crystal & space group & case & theory & remark & result & measured \\
\hline
hexagonal AuAg$_{2}$Pd & P$\bar{6}$m2 & - & DFT (LDA) & doubtful & density of states within about 0.2 eV of the Fermi level 0.344 states/eV per atom; mean Fermi velocity 9.391 10⁵ m/s & - \\
Sr3CaZn2N4 & Amm2 & - & DFT (LDA) & - & energy of mixing from Ca2ZnN2 and Sr2ZnN2 in the I4/mmm structure 20.80 meV/atom & - \\
hexagonal CaCu$_{5}$ & P6/mmm & - & PET-OMAD-S (machine-learned potential) & - & volume 14.5 Å³/atom & - \\
LiI & Fm-3m & - & DFT-PBEsol & - & volume 25.7 Å³/atom & volume 27.00 Å³/atom (diffraction) \\
antifluorite rubidium sulfide & Fm$\bar{3}$m & - & PET-OMAD-S (machine-learned potential) & - & shear modulus (Hill average) 7.34 GPa; Young's modulus (Hill average) 19.55 GPa; elastic constant C11 31.73 GPa; elastic constant C12 13.07 GPa; elastic constant C44 6.25 GPa; Poisson's ratio (Hill average) 0.331 & - \\
AuCu3-type LaBi$_{3}$ & - & - & DFT (r2SCAN) & doubtful & mean Fermi velocity 8.479 10⁵ m/s & - \\
3C-SiC & F-43m & -1.2% biaxial strain in the (001) plane & GW (G₀W₀@PBE) & - & computed band gap 2.10 eV & unstrained SiC (3C, F-43m): band gap 2.2 eV (bulk) \\
orthorhombic MgZnSSe & Pmm2 & (010) plane strained biaxially by +2.4% & DFT-PBE & - & computed smallest direct gap 1.760 eV & - \\
hexagonal vanadium nitride & P$\bar{6}$2m & - & DFT-PBEsol & - & density 5.972 g/cm³; mean distance to the nearest neighbour 1.914 Å; lattice constant a 4.857 Å; lattice constant c 2.652 Å; mean distance from the V site to its first shell of neighbours 1.981 Å & VN (Fm-3m): density 5.97 g/cm³ \\
cubic Li$_{2}$PdIn & F$\bar{4}$3m & - & PET-OMAD-S (machine-learned potential) & - & shear modulus (Hill average) 18.63 GPa; Young's modulus (Hill average) 51.03 GPa; elastic constant C11 73.52 GPa; elastic constant C12 60.85 GPa; elastic constant C44 36.91 GPa; Poisson's ratio (Hill average) 0.369 & - \\
hexagonal rubidium arsenide & P6$_{3}$/mmc & - & DFT-PBEsol & - & bulk modulus 12 GPa & - \\
KO3Br & R3m & +3.6% biaxial strain in the (0001) plane & DFT-PBEsol & - & energy relative to the unstrained cell 5.277 meV/atom; mean in-plane stress, positive in tension 1.429 GPa & - \\
B2 MgTl & - & - & DFT-PBEsol & - & volume 23.6 Å³/atom & volume 23.88 Å³/atom (diffraction) \\
half-Heusler titanium nickel tin & - & external pressure of 5 GPa & DFT-PBE & - & volume 16.9 Å³/atom & TiNiSn (F-43m) at ambient pressure: volume 17.47 Å³/atom (diffraction) \\
WTa3 & P4/mmm & - & DFT (r2SCAN) & - & resistivity times mean free path, ρλ (in the basal plane) 5.072 10⁻¹⁶ Ω m²; resistivity times mean free path, ρλ (along c) 6.344 10⁻¹⁶ Ω m² & - \\
cubic TiWMoNi & F$\bar{4}$3m & - & DFT (LDA) & without LO-TO splitting & highest zone-center phonon frequency 258 cm-1 & - \\
monoclinic silica & Cc & external pressure of 6 GPa & PET-OMAD-S (machine-learned potential) & - & volume 12.5 Å³/atom & SiO2 (Cc) at ambient pressure: volume 14.74 Å³/atom (diffraction) \\
cubic palladium & Fm$\bar{3}$m & (001) in-plane biaxial strain of +2.25%, no out-of-plane cell relaxation & DFT-PBEsol & - & phonon-limited resistivity at 300 K 10.0 μΩ cm & unstrained Pd (fcc, Fm-3m): resistivity 10.2 μΩ cm (298 K) \\
tetragonal Ge$_{2}$SiC & P$\bar{4}$m2 & (001) plane strained biaxially by -1.5% & GFN1-xTB (tight binding) & - & volume 17.7 Å³/atom & - \\
L12 LaTl$_{3}$ & - & - & DFT-PBEsol & - & elastic constant C44 28.89 GPa; Poisson's ratio (Hill average) 0.304; longitudinal speed of sound in a polycrystal 2.776 km/s; transverse speed of sound in a polycrystal 1.473 km/s; elastic Debye temperature 162.3 K & - \\
cubic niobium & Im$\bar{3}$m & - & DFT (LDA) & - & density of states within about 0.4 eV of the Fermi level 1.348 states/eV per atom; Drude plasma energy (mean over directions) 9.435 eV; resistivity times mean free path, ρλ (mean over directions) 3.823 10⁻¹⁶ Ω m² & plasma energy 7.91 eV (from infrared Drude fit, optical), product of resistivity and mean free path 3.72 10⁻¹⁶ Ω m² (the material constant of Mayadas et al.) \\
Heusler ScCu2Ga & Fm-3m & - & DFT-PBEsol & - & density 7.069 g/cm³; mean distance to the nearest neighbour 2.642 Å; lattice constant a 6.102 Å; mean distance from the Cu site to its 8 nearest neighbours 2.642 Å & a = 6.158 Å (diffraction) \\
tetragonal RbLiI$_{2}$ & P4/mmm & - & DFT-PBEsol & - & mean electron effective mass 0.35 m_e & - \\
orthorhombic WMoNSi & Pmm2 & at the lattice parameters of WMoCSi & DFT-PBEsol & - & computed band gap 0.00 eV & - \\
cubic aluminum antimonide & F$\bar{4}$3m & (110) plane strained biaxially by -3% & DFT-PBEsol & - & longitudinal speed of sound in a polycrystal 4.805 km/s; transverse speed of sound in a polycrystal 2.571 km/s; elastic Debye temperature 281.4 K & unstrained AlSb (F-43m): longitudinal speed of sound 4.85 km/s (298 K), transverse speed of sound 2.84 km/s; unstrained AlSb (zincblende, F-43m): Debye temperature 292 K (300 K) \\
hexagonal titanium & P6/mmm & external pressure of 6 GPa & DFT (LDA) & - & lowest optical phonon at the zone centre (negative if imaginary) 136.6 cm⁻¹ & - \\
δ-Al$_{3}$Ni$_{2}$ & - & external pressure of 2 GPa & PET-MAD-S 1.6 (machine-learned potential) & - & volume 13.3 Å³/atom & - \\
wurtzite AlN & P63mc & - & DFT-PBEsol & - & elastic Debye temperature 918.8 K & Debye temperature 950 K (hexagonal, from elastic constants, from polycrystalline elastic constants) \\
wurtzite SiGe & - & - & DFT (r2SCAN) & - & computed band gap 0.66 eV & Si0.5Ge0.5 (alloy, amorphous): optical gap 1.45 eV (film, hydrogenated a-Si,Ge:H, about 50 at.% Ge, glow discharge, Tauc plot) \\
cubic boron nitride & F$\bar{4}$3m & - & DFT (LDA) & - & volume 5.8 Å³/atom & volume 5.91 Å³/atom (diffraction) \\
B3PAsSb & Imm2 & - & DFT-PBEsol & - & bulk modulus 135 GPa & - \\
cubic Mo$_{3}$Ag & Pm$\bar{3}$n & - & MACE-MPA-0 (machine-learned potential) & without LO-TO splitting & highest zone-center phonon frequency 180 cm-1 & - \\